DFT results

| formula | symmetry | system | theory | remark | result | experiment |
|---|---|---|---|---|---|---|
| YScTaNbO8 | P2, monoclinic | under uniaxial strain of -2.4% in the [001] direction | DFT (PBEsol) | - | electron effective mass 2.16 m_e | - |
| GeSi2C2Sn | Imm2, orthorhombic | under 3 GPa pressure | DFT (PBEsol) | - | density of states within about 0.2 eV of the Fermi level 0.243 states/eV per atom | - |
| tetragonal PtS | - | (001) plane strained biaxially by +2% | DFT (PBEsol) | without LO-TO splitting | highest zone-center phonon 471 cm-1 | - |
| LaYAu2Bi4 | P4mm, tetragonal | under uniaxial strain of -1% in the [100] direction | DFT (PBEsol) | - | density of states within about 0.2 eV of the Fermi level 0.398 states/eV per atom; energy relative to the unstrained cell 0.342 meV/atom; uniaxial stress, positive in tension -0.519 GPa | - |
| GaAl2Sb2As | Imm2 | - | PET-OMat-S (machine-learned potential) | - | lowest optical phonon at the zone centre (negative if imaginary) 64.32 cm⁻¹ | - |
| CaCu5-type LaCu5 | - | - | MACE-MPA-0 (machine-learned potential) | - | volume 16.2 Å³/atom | - |
| SiO2 | Ima2, orthorhombic | (001) plane strained biaxially by +1% | WC | - | volume 17.7 Å³/atom | unstrained SiO2 (P3121): volume 12.58 Å³/atom (diffraction) |
| TaNbP2 | P-6m2 | - | PET-OMAD-S (machine-learned potential) | - | lowest optical phonon at the zone centre (negative if imaginary) 175.0 cm⁻¹ | - |
| Al2NP | P3m1 | - | DFT (r2SCAN) | - | lowest optical phonon at the zone centre (negative if imaginary) 159.1 cm⁻¹ | - |
| KAlNb2O6 | I-42m, tetragonal | keeping the KScNb2O6 lattice | DFT (PBEsol) | - | mean distance to the nearest neighbour 2.048 Å; mean distance from the Al site to its 4 nearest neighbours 1.954 Å | - |
| Ta2O5 | Cmmm, orthorhombic | under uniaxial strain of +1.5% in the [100] direction | DFT (PBE) | - | lowest optical phonon at the zone centre (negative if imaginary) -25.59 cm⁻¹ | - |
| CrPtSe4 | P-3m1 | - | DFT (PBEsol) | - | density of states within about 0.2 eV of the Fermi level 0.374 states/eV per atom; spin polarisation near the Fermi level 56.98 %; largest spin moment on one atom 2.633 μB | - |
| ordered Si0.25Ge0.75C | P-43m, cubic | under uniaxial strain of +1% in the [001] direction | DFT (PBEsol) | - | volume 11.5 Å³/atom | - |
| MgSnO2 | P4mm, tetragonal | - | optB88-vdW | - | volume 18.2 Å³/atom | - |
| rhombohedral KNbO3 | R3m, rhombohedral | under uniaxial strain of -0.8% in the [11-20] direction | HSE06@PBE | - | calculated smallest direct gap 5.025 eV | - |
| WMo3Se3Te5 | Pm, monoclinic | (001) plane strained biaxially by -1.5% | DFT-LDA | - | density of states within about 0.4 eV of the Fermi level 0.315 states/eV per atom | - |